First-principles data

1. Gd3Pt4Ge4 (I-43m): PBE+U cell volume per atom 21.1 Å^3/atom
2. CdP2 (I4122): PBE0@PBE calculated lowest direct bandgap 2.736 eV [experiment: CdP2 (P43212): band gap 2.02 eV (single crystal, 293 K)]